ordered Hf$_{0.2}$Zr$_{0.4}$Ti$_{0.4}$N (#160), biaxially strained by -0.75% in the (0001) plane | vdW-DF-cx | density of states within about 0.2 eV of the Fermi level 0.362 states/eV per atom
Si$_3$Ge$_2$Sn (#44), biaxially strained by +0.5% in the (001) plane | GFN1-xTB (tight binding) | volume 24.3 Å³/atom
Sr$_2$RuNbO$_6$ (strontium ruthenium niobium oxide) (#123) | GGA-PBE | volume 13.0 Å³/atom
Ag-Cu-Ni-Sn compound Ag$_3$CuNi$_2$Sn$_2$ (#115), biaxially strained by -1.6% in the (001) plane | SevenNet-0 (machine-learned potential) | volume 16.1 Å³/atom
HfPtPd2Ge2 (P2/m) | GGA-PBE | volume 16.6 Å³/atom
YbSi (Cmcm), +1% biaxial strain in the (100) plane | GGA-PBE | longest distance from Yb to its first shell of neighbours 3.915 Å | strain normal to the (100) plane -0.664 %
ordered GaTe$_{0.25}$Se$_{0.75}$ (#156), uniaxial strain ∥ [11$\bar{2}$0]: +2.4% | r2SCAN+rVV10 | volume 26.3 Å³/atom
Zr4RuPt3Si4 (Pm), +3% uniaxial strain along [010] | GGA-PBE | volume 16.6 Å³/atom
Au-Ag compound AuAg$_3$ (#194) | revPBE+D3(BJ) (remark: doubtful: it includes the strain energy of another functional's geometry) | energy relative to the R-3m structure -11.38 meV/atom
GaAlO$_3$ (gallium aluminum oxide) (#148), P = 3 GPa | PET-OMat-S (machine-learned potential) | volume 9.3 Å³/atom
ordered Ga$_{0.25}$Al$_{0.75}$N (#12) | AM05 | calculated band gap 2.91 eV; vs experiment: Ga0.25Al0.75N (alloy, wurtzite, P63mc): band gap = 5.25 eV (film, 300 K, deep-UV photoluminescence)
Ni$_2$AsCl (#99) | rev-vdW-DF2 | density 5.569 g/cm³ | mean distance to the nearest neighbour 2.355 Å | lattice constant a 3.501 Å | lattice constant c 5.541 Å | mean distance from the Ni site to its 8 nearest neighbours 2.426 Å
SrSnSe$_3$ (strontium tin selenide) (#194) | GGA-PBEsol | density 5.391 g/cm³ | mean distance to the nearest neighbour 2.858 Å | lattice constant a 6.949 Å | lattice constant c 6.529 Å | mean distance from the Se site to its 2 nearest neighbours 2.703 Å
Zr$_6$FeTe$_2$ (zirconium iron telluride) (#189), biaxially strained by -3% in the (0001) plane | MS2 | density of states within about 0.2 eV of the Fermi level 1.002 states/eV per atom
VNbO4 (I-4m2), +1% biaxial strain in the (001) plane | GGA-PBEsol | density of states within about 0.2 eV of the Fermi level 0.633 states/eV per atom | spin polarisation near the Fermi level 90.66 % | largest spin moment on one atom 1.634 μB | energy relative to the unstrained cell 2.295 meV/atom | mean in-plane stress, positive in tension 2.475 GPa
α-quartz SiO2 (P3221) | PBE0 | calculated band gap 8.28 eV; vs experiment: band gap = 9.0 eV (quartz, approximate)